c-boron arsenide | PBEsol (remark: without LO-TO splitting) | highest zone-center phonon 691 cm-1 [experiment: highest zone-centre phonon = 698 cm⁻¹ (zinc blende, single crystal, 294 K, Raman spectroscopy)]
YTaN2O (space group Pmc21) | r2SCAN (remark: without LO-TO splitting) | highest zone-center phonon 932 cm-1
Ta2Ti5 (space group I4/mmm, #139) | HSE06 (remark: without LO-TO splitting) | highest zone-center phonon 238 cm-1
W3MoSe2Te6 (space group P3m1, #156) | r2SCAN+rVV10 (remark: without LO-TO splitting) | highest zone-center phonon 295 cm-1
Cs2KMoBr6 (space group Fm-3m) | PBEsol (remark: without LO-TO splitting) | highest zone-center phonon 231 cm-1
La2ZnIn (space group Pmm2, #25) | PBEsol (remark: without LO-TO splitting) | highest zone-center phonon 148 cm-1
Pb3S2BrCl (space group Cm, #8) | r2SCAN (remark: without LO-TO splitting) | highest zone-center phonon 239 cm-1
Pb7Si (space group R3m, #160) | LDA (remark: without LO-TO splitting) | highest zone-center phonon 275 cm-1
wurtzite CdTe (space group P63mc), +1% uniaxial strain along [0001], other dimensions held | CHGNet 0.3.0 (machine-learned potential) (remark: without LO-TO splitting) | highest zone-center phonon 110 cm-1 [experiment: unstrained CdTe (F-43m): highest zone-centre phonon = 141 cm⁻¹ (Raman scattering)]
lanthanum yttrium oxide (space group R-3, #148) | PBEsol (remark: without LO-TO splitting) | highest zone-center phonon 547 cm-1
sulfur dioxide (space group Aea2, #41) | BEEF-vdW (remark: without LO-TO splitting) | highest zone-center phonon 1248 cm-1 [experiment: highest zone-centre phonon = 1322 cm⁻¹ (infrared absorption)]
MgZn2CdTe4 (space group Pm, #6) | revPBE0 (remark: without LO-TO splitting) | highest zone-center phonon 255 cm-1
CsGaTe2 (space group C2/c, #15) | r2SCAN (remark: without LO-TO splitting) | highest zone-center phonon 233 cm-1
KNa2H3 (space group Immm, #71) | MACE-MPA-0 (machine-learned potential) (remark: without LO-TO splitting) | highest zone-center phonon 931 cm-1
AgAl4 (space group R-3m, #166), ε_[11-20] = -1%, uniaxial | PBEsol (remark: without LO-TO splitting) | highest zone-center phonon 328 cm-1
Sr6Ag3AlSn2 (space group C2, #5), ε_[001] = -1%, uniaxial | r2SCAN (remark: without LO-TO splitting) | highest zone-center phonon 221 cm-1